DFT results

formula; symmetry; system; theory; remark; ω_max(Γ) [cm^-1]; expt.
Ta4Nb7Mo; I4/mmm; -; SevenNet-l3i5 (machine-learned potential); without LO-TO splitting; 205; -
MgHf4InN2; P-6m2; -; DFT-PBEsol; without LO-TO splitting; 543; -
KRbMg3GeP4; P2; -1.2% uniaxial strain along [001]; hybrid DFT (HSE06); without LO-TO splitting; 380; -
GaAl2BSb4; R3m; -; DFT (r2SCAN); without LO-TO splitting; 553; -
Rb4PbP2; R-3m; -; DFT (r2SCAN); without LO-TO splitting; 215; -
InGa2N2As; P3m1; -; DFT (r2SCAN); without LO-TO splitting; 639; -
tungsten(VI) oxide; P21/c; -; hybrid DFT (HSE06); "doubtful; without LO-TO splitting"; 1112; -
PtCu2Al; I-4m2; on the lattice of PtNi2Al; MACE-MPA-0 (machine-learned potential); without LO-TO splitting; 301; -
hexagonal Pd2Ge; -; +3% biaxial strain in the (0001) plane; DFT (r2SCAN); without LO-TO splitting; 218; -
AgCuSn; P-6m2; -; SevenNet-0 (machine-learned potential); without LO-TO splitting; 176; -
ScPd2Ag; P4/mmm; on the lattice of ScPd2Cu; DFT (r2SCAN); without LO-TO splitting; 254; -
AgLaO2; R-3m; -; DFT (r2SCAN); without LO-TO splitting; 575; -
In2Se5S; P1; +2% uniaxial strain along [001]; HSE06+D3(BJ); without LO-TO splitting; 308; -
Ba2ZrPtO6; Fm-3m; -; DFT (LDA); without LO-TO splitting; 798; -
MgSc2Se; R-3m; -; hybrid DFT (HSE06); without LO-TO splitting; 275; -
Te4As3PI4; P3m1; +0.8% uniaxial strain along [1-100]; rVV10; without LO-TO splitting; 238; -
zinc germanium nitride; I-42d; -1% biaxial strain in the (001) plane; DFT-PBEsol; without LO-TO splitting; 753; unstrained ZnGeN2 (Pna21): highest zone-centre phonon 785.9 cm⁻¹ (single crystal, polarized micro-Raman)
C40 CrSi2; P6222; -; BLYP; without LO-TO splitting; 423; highest zone-centre phonon 456 cm⁻¹ (single crystal, 295 K, circularly polarised Raman)
Pt2CoIn; P4/mmm; -; hybrid DFT (HSE06); without LO-TO splitting; 201; -
Sc2InAl2N5; R-3m; -; PET-MAD-S 1.6 (machine-learned potential); without LO-TO splitting; 728; -
Sn2PAs; R3m; -; DFT-PBEsol; without LO-TO splitting; 364; -
NaCl-type magnesium selenide; -; -3% uniaxial strain along [111], other dimensions held; PET-OMat-S (machine-learned potential); without LO-TO splitting; 193; -
VRu2Hg; Fm-3m; at 10 GPa; PET-MAD-S 1.6 (machine-learned potential); without LO-TO splitting; 215; -
TaAu2; I4/mmm; -; DFT-PBEsol; without LO-TO splitting; 151; -